Simulation summary

hexagonal Zr$_{3}$MoC$_{2}$N$_{2}$ (P$\bar{6}$m2) was studied in PBEsol, where its computed energy band gap equals 0.0 eV. In the lab, unstrained BaHgSe2 (Pmc21) shows a band gap of 1.56 eV (optical diffuse reflectance spectroscopy). orthorhombic BaHgSe$_{2}$ (Amm2) (uniaxial strain ∥ [100]: -1%) was studied in HSE06, where its computed minimum vertical band gap equals 2.193 eV.